First-principles data

Ni3 Sc3 Si1 (space group Cmcm, orthorhombic); r2SCAN; volume 15.8 Å^3/atom
Y7ZrW4N16 (space group P-1), (02-1) surface; r2SCAN; surface energy per unit area 1.40 J/m^2
Ni1 Sn2 (space group Fm-3m, cubic); r2SCAN; density 8.15 g/cm³; E_compound − E_competing phases 11 meV/atom; E_coh per atom 3.82 eV per atom; total density of states (TDOS) at EF 0.37 per eV per atom
AgBS2 (space group I-42d); ensemble Monte Carlo (on r2SCAN's valleys corrected by HSE06); mean electron velocity over the first 50 nm of travel (E = 100 kV/cm) 1.81 10⁷ cm/s; electron drift velocity under an applied field of 100 kV/cm 1.62 10⁷ cm/s
BaCeN2 (space group P63/mmc); r2SCAN; shear modulus of elasticity 45 GPa; Young's modulus E 119 GPa
Gd1 Lu3 O6 (space group Ia-3, cubic), temperature: 300; r2SCAN; four-phonon scattering fraction for heat-carrying modes at 300 K from the Boltzmann transport equation with r2SCAN 2.5 %
BaNiO3 (space group P63cm); HSE06; computed minimum direct energy gap 3.41 eV; density 6.10 g/cm³; E_compound − E_competing phases -12 meV/atom
C3 Ti4 (space group C2/m, monoclinic); r2SCAN; √⟨v_F²⟩ 3.86 10⁵ m/s; plasma frequency along the a axis 4.38 eV; plasma frequency ωp along b 3.49 eV; Drude plasma frequency for E ∥ c 2.56 eV
Li1 O6 Sc1 Ti2 (space group R-3, rhombohedral); PBE0; formation energy per atom -3.14 eV per atom
Ag2 Ga1 Zn1 (space group Pmm2, orthorhombic), (010) surface; r2SCAN+rVV10; surface energy per unit area 1.03 J/m^2
ordered PrTa0.5Nb0.5O4 (space group C2, monoclinic); HSE06 (remark: 4f moments left out); net magnetic moment μ 0.00 μB/atom
ZrBeGe (space group P63/mmc); r2SCAN; density 6.33 g/cm³; E_compound − E_competing phases -98 meV/atom; E_coh per atom 5.17 eV per atom; total density of states (TDOS) at EF 0.11 per eV per atom
Ga2 Nb4 O13 (space group C2/m, monoclinic); HSE06; computed minimum direct energy gap 4.26 eV
Nb3W2S10 (space group P-3m1); r2SCAN, from the optical spectrum; Drude plasma energy ħω_p 3.27 eV
germanium oxide (space group I4_1/amd, tetragonal); PBEsol; volume 10.5 Å^3/atom [measured: GeO2 (P42/mnm): volume = 9.23 Å³/atom (diffraction)]
F6 Hf1 Zn1 (space group R-3, rhombohedral); r2SCAN; computed band gap 6.89 eV